DFT results

Rb3TiF7 in P4/mbm, -1% uniaxial strain along [100]
functional: GGA-PBE
volume: 18.9 Å³ per atom
measured: unstrained Rb3TiF7 (P4/mbm): volume = 18.28 Å³/atom (diffraction)

Ba2TiMoS6 in P-3m1
functional: GGA-PBEsol
volume: 21.8 Å³ per atom